compound, space group, system, functional, volume [Å³ per atom], lab value
ZrTiSe5S, Pm, -, GFN1-xTB (tight binding), 19.7, -
In5GaP4As2, P1, -, DFT (r2SCAN), 25.6, -
Co3InN, Pm-3m, -, DFT (LDA), 10.6, -
MgZn3SeTe2S, Pm, -, HISS, 25.7, -
Mg3Cd5C4, P-43m, -, MACE-MPA-0 (machine-learned potential), 15.8, -
Pb4S2SeTe, I-4m2, at 1 GPa, HISS, 28.6, -
CsK2Cl3, P-3m1, -, N12, 34.8, -
BaRhCu2, R3m, -, DFT (r2SCAN), 21.8, -
Nb2CrMn, Fm-3m, +2% uniaxial strain along [001], SCAN+rVV10, 14.4, -
Ge3Si, P-4m2, +3% uniaxial strain along [001], Tersoff (force field), 22.2, -
CaTe, P6_3/mmc, +0.5% uniaxial strain along [1-100], PET-OMat-S+D3(BJ) (machine-learned potential), 31.6, unstrained CaTe (Fm-3m): volume = 31.93 Å³/atom (diffraction)
Zn2Hg4STe5, P3m1, -, r²SCAN+rVV10+SOC, 30.6, -
InBAl3Sb5, Imm2, -, PET-OMat-S (machine-learned potential), 28.8, -
delafossite PdCoO2, -, +1% uniaxial strain along [0001], hybrid DFT (HSE06), 10.2, -
ilmenite NaNbO3, -, -2% biaxial strain in the (0001) plane, DFT (r2SCAN), 12.5, unstrained NaNbO3 (R-3): volume = 12.83 Å³/atom (diffraction)
Ca3BN3, P4/mmm, -, MS0, 14.8, volume = 14.78 Å³/atom (diffraction)
CuAu-type MgIn, -, -, TM, 22.0, volume = 23.03 Å³/atom (diffraction)
La6Sn2ON, Fm-3m, -, BLYP, 28.1, -
CoPtGe, F-43m, -, optB86b-vdW, 14.9, -
Nb3MoRu2, P4/mmm, -, TM, 16.0, -
Be4CdTe5, I-4m2, -, DFT (LDA), 23.5, -
Ga3InAsSb2P, Pm, -, DFT (LDA), 25.5, -
Sr5CaAg4Zn2, C2/m, at 2 GPa, hybrid DFT (HSE06), 28.2, -
InGa3AsBi3, Amm2, +1% biaxial strain in the (001) plane, r²SCAN+rVV10, 30.9, -
thortveitite (Sc2Si2O7), C2/m, -1.5% biaxial strain in the (100) plane, hybrid DFT (HSE06), 11.3, unstrained Sc2Si2O7 (C2/m): volume = 11.47 Å³/atom (diffraction)
GaS, C2/m, -, DFT (LDA), 20.7, GaS (P63/mmc): volume = 21.57 Å³/atom (diffraction)
SnGe7, P-4m2, -, DFT (r2SCAN), 24.3, -
Sn3CSi2, Imm2, -, HISS, 24.2, -
SiGe, C2/m, -, PET-MAD-S 1.6 (machine-learned potential), 21.4, -
Pd4Si3Ge, Pm, -, hybrid DFT (HSE06), 15.0, -
ZrTa2C3, Immm, -, TM, 11.6, -
Hf2TiS3, P-62c, -, DFT-PBEsol, 16.0, -